Calculated properties

Co2Zn2Ge [P-3m1] by LAK => calculated band gap 0.00 eV
Au2CdI4 [P-42m] by GGA-PBEsol => bulk modulus 18 GPa
RuSn2 [I4/mcm], (110) biaxial strain, ε = -1% by r²SCAN => density of states within about 0.2 eV of the Fermi level 0.610 states/eV per atom, energy relative to the unstrained cell 3.175 meV/atom, mean in-plane stress, positive in tension -2.632 GPa
Na2YLiI5Br [P1] by GGA-PBEsol => bulk modulus 10 GPa
ScAg4 [I4/m] by r2SCAN+SOC => calculated band gap 0.00 eV
InTe [Fmm2] by r2SCAN+D3(BJ) => volume 36.5 Å³ per atom [experiment: InTe (Fm-3m): volume = 29.22 Å³/atom (diffraction)]
zinc-blende ZnSe, under uniaxial strain of +3% in the [110] direction by Stillinger-Weber (force field) => energy relative to the unstrained cell 5.148 meV/atom, uniaxial stress, positive in tension 2.555 GPa
PbZnSeTe [R3m] by DFT-LDA => calculated band gap 0.48 eV
Mg2ZnBi2 [P3m1] by rev-vdW-DF2 (remark: doubtful: it includes the strain energy of another functional's geometry) => formation energy -0.07 eV per atom
Zr2SSeTe2 [P3m1], (0001) biaxial strain, ε = -1% by rVV10 (remark: without LO-TO splitting) => highest zone-center phonon frequency 282 cm⁻¹
NbW2B6 [R-3m] by PBEsol+DMFT => largest lasting moment of a d shell in the paramagnet 0.039 μB, largest instantaneous moment of a d shell 1.672 μB, mass enhancement of the quasiparticles 1.021
Ru5Pb3 [Cmmm] by GGA-PBEsol => net magnetic moment 0.13 μB per atom
Mg4Se3Te [R3m] by BEEF-vdW => volume 29.0 Å³ per atom
Ti2CN4 [P-3m1] by MACE-MPA-0 (machine-learned potential) => lowest optical phonon at the zone centre (negative if imaginary) 106.0 cm⁻¹
CaNiSn [P4/nmm], in the unit cell of CaNiGe by r²SCAN (remark: without LO-TO splitting) => highest zone-center phonon frequency 257 cm⁻¹
Cs3KAu2AsP [Pm], (001) biaxial strain, ε = -1% by DD-r2SCANH => calculated band gap 1.74 eV